How well do first-principles methods describe HfGeSe (P4/nmm)?

Lattice constant a: lab: 3.69 Å (diffraction) | calculated: PBEsol 3.668 Å; r2SCAN 3.708 Å
Volume: lab: 18.61 Å³/atom (diffraction) | calculated: r2SCAN+SOC 18.81 Å³/atom; r2SCAN 18.82 Å³/atom; PBEsol 18.31 Å³/atom; r2SCAN+rVV10 18.63 Å³/atom; PET-OMat-S (machine-learned potential) 19.03 Å³/atom; HISS 18.57 Å³/atom; PBE 19.11 Å³/atom; PET-MAD-S 1.6 (machine-learned potential) 18.88 Å³/atom; rev-vdW-DF2 19.13 Å³/atom; PET-OMAD-S (machine-learned potential) 18.32 Å³/atom; LDA 17.84 Å³/atom; HSE06 18.73 Å³/atom; MACE-MPA-0 (machine-learned potential) 18.87 Å³/atom
Density: lab: 9.8 g/cm³ (tetragonal, X-ray density from lattice parameters) | calculated: r2SCAN 9.71 g/cm³; r2SCAN+rVV10 9.81 g/cm³; PBEsol 10 g/cm³; PBE 9.56 g/cm³
Lattice constant c: lab: 8.2 Å (diffraction) | calculated: PBEsol 8.125 Å; r2SCAN 8.195 Å